DFT results

At the DFT-PBE level, trigonal ordered Cd$_{0.5}$Hg$_{0.5}$S$_{0.75}$Se$_{0.25}$ (space group #156) (-2% biaxial strain in the (10-10) plane) shows an E(ε) − E(0) of 4.624 meV/atom and a direction-averaged in-plane stress σ$_{ip}$ (positive for tension) of -1.373 GPa.
According to AM05, tetragonal intermetallic TaMo$_2$ (space group #139) (remark: doubtful: it includes the strain energy of another functional's geometry) has a formation enthalpy of -0.16 eV per atom.
At the DFT-PBE level, a free-standing 2D crystal of gallium telluride GaTe (+2.4% biaxial strain in its plane) shows an E$_{vac}$ − E$_{CBM}$ of 4.12 eV.
According to DFT-PBEsol, cubic strontium chromium rhenium oxide Sr$_2$CrReO$_6$ (space group #225) (+2.4% biaxial strain in the (110) plane, other dimensions held) (remark: doubtful) has a density of electronic states g(E) within roughly 0.2 eV on either side of the Fermi level of 0.573 states/eV per atom, an E(ε) − E(0) of 17.06 meV/atom and a direction-averaged in-plane stress σ$_{ip}$ (positive for tension) of 9.766 GPa.
At the DFT-r2SCAN level, tetragonal BaCdPF (space group #129) shows a volume of 22.5 Å3/atom.
According to rVV10, monoclinic TiPtS$_2$Se$_2$ (space group #12) has a mean bond length between the Ti site and its 6 nearest neighbours of 2.544 Å.
In experiments on unstrained PtTe (R-3m), the volume is 22.65 Å³/atom (diffraction). At the rev-vdW-DF2 level, PtTe (space group R-3m) (-2.4% biaxial strain in the (10-10) plane) shows a volume of 22.6 Å3/atom.
At the DFT-r2SCAN level, hexagonal magnesium zinc oxide Mg$_2$ZnO$_3$ (space group #187) (-0.5% biaxial strain in the (0001) plane) shows a strain along the (0001) plane normal of 0.431 %.
According to vdW-DF-C09, NiCdO4 (space group Amm2) has a formation enthalpy of -0.66 eV per atom.
At the DFT-PBEsol level, orthorhombic intermetallic WRe$_7$ (space group #47) (+3% uniaxial strain along [100]) shows a density of electronic states g(E) within roughly 0.2 eV on either side of the Fermi level of 0.814 states/eV per atom, an E(ε) − E(0) of 18.02 meV/atom and a uniaxial tensile stress (negative in compression) of 12.69 GPa.
According to PET-OMat-S (machine-learned potential), tetragonal intermetallic WPt$_3$ (space group #139) (-2.25% biaxial strain in the (001) plane, other dimensions held) has an E(ε) − E(0) of 33.45 meV/atom and a direction-averaged in-plane stress σ$_{ip}$ (positive for tension) of -16.28 GPa.
At the GW (G0W0 from PBEsol) level, rhombohedral ordered Ga$_{0.5}$Al$_{0.5}$N (space group #160) (+3% biaxial strain in the (11-20) plane) shows a calculated E$_{gap}$ of 3.45 eV.
At the PET-OMat-S (machine-learned potential) level, Pt2PdNiSi4 (space group Pm) (at 12 GPa) shows a volume of 13.6 Å3/atom.
At the DFT-PBEsol level, trigonal Ti$_4$Fe$_2$CN (space group #164) shows a net magnetization of 0.16 μ_B/atom.
According to rev-vdW-DF2, monoclinic ordered Ga$_{1.5}$Al$_{0.5}$BN$_3$ (space group #8) (remark: doubtful) has an orientationally averaged effective hole mass (harmonic average) of 0.721 mₑ.
At the PBE+D3(BJ) level, ReV3S8 (space group P-6m2) (at 0.5 GPa) shows a density of electronic states g(E) within roughly 0.4 eV on either side of the Fermi level of 0.594 states/eV per atom, a spin polarization ratio near the Fermi energy of -8.66 % and a largest atomic spin magnetic moment of 0.716 Bohr magnetons.